{"formula": "BeLi2O2", "sg": "#60", "xc": "r²SCAN", "incompressibility [GPa]": 110}
{"formula": "Ag5BrTe2", "sg": "#62", "xc": "r²SCAN", "incompressibility [GPa]": 40}
{"formula": "AuInS2", "sg": "#166", "xc": "r²SCAN+rVV10", "incompressibility [GPa]": 72}
{"formula": "Ca2HoO6Sb", "sg": "#7", "xc": "r²SCAN", "incompressibility [GPa]": 133}
{"formula": "zirconium(IV) oxide (ZrO2)", "sg": "#60", "experiment": "ZrO2 (P21/c): bulk modulus = 187 GPa (single crystal, average of single-crystal elastic constants from Brillouin scattering)", "xc": "r²SCAN", "incompressibility [GPa]": 142}
{"formula": "CoGaO6Pr2", "sg": "#148", "xc": "r²SCAN+U", "incompressibility [GPa]": 201}
{"formula": "YbNbN2", "sg": "R-3m", "xc": "r²SCAN", "incompressibility [GPa]": 234}
{"formula": "InLi2Mg2", "sg": "#160", "xc": "GGA-PBEsol", "incompressibility [GPa]": 33}